Calculated properties

We ran DFT-HSE06 on Nd₂GeS in No. 15 (remark: 4f levels left out) and found that its calculated energy gap is 0.00 eV. When K2SrO2 in P-3m1 is calculated with DFT-HSE06, the calculated energy gap is 3.37 eV. When Ac₂O₃ in No. 164 is calculated with DFT-HSE06, the calculated energy gap is 5.00 eV. When Al₆HgCaLi₂Si₆O₂₄ in No. 147 is calculated with DFT-HSE06, the calculated energy gap is 4.71 eV. When Cs8Ta7ReSi8S40 in P1 is calculated with HSEsol, the calculated energy gap is 1.19 eV. We ran DFT-HSE06 on Tl2WO6 in P321 and found that its calculated energy gap is 2.50 eV. We ran DFT-r2SCAN on LaGa5Sn in P4/nmm and found that its calculated energy gap is 0.00 eV. We ran DD-RSH-CAM with spin-orbit coupling on PdMgTeO₆ in No. 150 and found that its calculated energy gap is 2.83 eV. We ran r2SCAN+rVV10 on YCsTe₄ in No. 125 and found that its calculated energy gap is 0.34 eV. We ran G0W0 with spin-orbit coupling on Hg3Cd4O6(OH)Cl in C2/m and found that its calculated energy gap is 2.46 eV. When CdBi₂O₄ in No. 12 is calculated with DFT-HSE06, the calculated energy gap is 2.70 eV. We ran DD-RSH-CAM with spin-orbit coupling on Ga₃In₈N₁₁ in No. 4 and found that its calculated energy gap is 1.20 eV. When Cd2ScTaO6 in P-31c is calculated with HSEsol, the calculated energy gap is 4.37 eV. We ran DFT-HSE06 on MgK₂Cl₄ in No. 227 and found that its calculated energy gap is 6.42 eV. We ran DFT-HSE06 on LiMgSn2Ta3WO16 in P-421m and found that its calculated energy gap is 4.06 eV. When Ga₂MgSe₄ in No. 166 is calculated with HSE06+D3, the calculated energy gap is 1.37 eV. As measured, it has a band gap of 2.2 eV (290 K, optical absorption). When Ga₂Ba₂Se₅ in No. 61 is calculated with DFT-HSE06, the calculated energy gap is 2.71 eV. When YbSiO3 in C2/c is calculated with DFT-HSE06, the calculated energy gap is 1.63 eV. When Ba4Nb6O13 in I4/mmm is calculated with DFT-r2SCAN, the calculated energy gap is 0.00 eV. When ThCr2Si2-type Rh₂SrAs₂ is calculated with DFT-r2SCAN, the calculated energy gap is 0.00 eV. We ran r2SCAN+U on CuV2O6 in C2/c and found that its calculated energy gap is 1.47 eV. We ran PBE0 on Y₇GeSi₈O₂₇N in No. 1 and found that its calculated energy gap is 5.35 eV. We ran DD-r2SCANH with spin-orbit coupling on 9R-BaSiO₃ and found that its calculated energy gap is 6.86 eV. When CdI2-type HfS₂ is calculated with G0W0 with spin-orbit coupling, the calculated energy gap is 2.31 eV. Experimentally, it has a band gap of 1.96 eV.